DFT results

Compound  Space group  Case  Method  Remark  Result  experiment
SnSiO4  P2  -  SevenNet-0 (machine-learned potential)  -  ΔE_f -2.1 eV/atom  -
alpha-GeS  -  ultrathin sheet, 1 ML  rev-vdW-DF2  -  CBM depth below vacuum 3.5 eV  GeS (Pnma): electron affinity = 4.11 eV (photoemission ionisation energy minus band gap)
CoAl  R-3m  (11-20) surface, 8.0 Å film  DFT (PBEsol)  -  average DOS within approximately ±0.2 eV of the Fermi level 0.936 states/eV per atom; DOS spin polarization near E_F -40.27 %; largest local magnetic moment (spin contribution) 1.087 μB  -
GeAsSe  -  ultrathin sheet  DFT (PBEsol)  -  computed largest spacing between adjacent energy levels near the Fermi level 1.892 eV; computed HOMO-LUMO gap 1.892 eV  -
PtAuSn2(11-20) surface  #164  4.3 Å slab  DFT (PBE)  -  average DOS within approximately ±0.2 eV of the Fermi level 0.333 states/eV per atom  -
M'-YTaO4  #13  point defect Ta_Y^×, 24-atom supercell  DFT (PBE)  -  mean outward displacement of first-shell atoms from the defect site -0.046 Å; displacement d_max of the most displaced host atom 0.344 Å  -
ZrTiN2  P4/mmm  (110) surface, 11.0 Å film  LDA (VWN)  doubtful: it includes the strain energy of another functional's geometry  γ_surf 1.7 J/m²  -
ordered Sn0.625Si0.375  #215  -  PET-OMat-S (machine-learned potential)  -  G_H 30.52 GPa; E_VRH 75.02 GPa; highest zone-center phonon frequency of the computed cell 316.8 cm^-1; mixing energy relative to Si and Sn in the Fd-3m structure 145.4 meV per atom  -
brucite-type H2FeO2  -  ultrathin sheet, 2-layer-thick film  r2SCAN+rVV10  -  largest local magnetic moment (spin contribution) 3.673 μB  -
In5SiGa2Te2Se6  #156  closely spaced impurity pair  r2SCAN+D4  -  net spin magnetization integrated over the cell 0.039 μB; largest local magnetic moment (spin contribution) 0.007 μB  -
GeSiCSn  P3m1  (11-20) surface, 5.6 Å film  DFT (PBE)  -  γ_surf 0.9 J/m²  -
TaGaP  P-62m  As substituting for P (next to 3 Ga and 6 Ta), 16.7% As  r2SCAN meta-GGA  -  average DOS within approximately ±0.4 eV of the Fermi level 0.449 states/eV per atom  -
ordered W0.25Mo0.75Se2  #25  point defect V_Se^× (site 4 of 4), 24-atom supercell  PBE+D3(BJ)  -  computed largest spacing between adjacent energy levels near the Fermi level 0.475 eV; computed HOMO-LUMO gap 0.475 eV  -
Ta2NbN3  P3  -  RPBE  doubtful: it includes the strain energy of another functional's geometry  ΔE_f -1.0 eV/atom  -
CoSi2  #166  point defect Pd_Co, 1-in-8 doping, with -1% equibiaxial strain parallel to (111)  DFT (PBEsol)  -  lattice constant a 3.719 Å; unit-cell edge length c 9.454 Å; mean distance between the dopant and its 8 nearest neighbours 2.427 Å; volume change per atom 1.888 %  -
9R-ZnS  R3m  (11-20) surface, 3.7 Å film  DFT-LDA  -  γ_surf 0.5 J/m²  -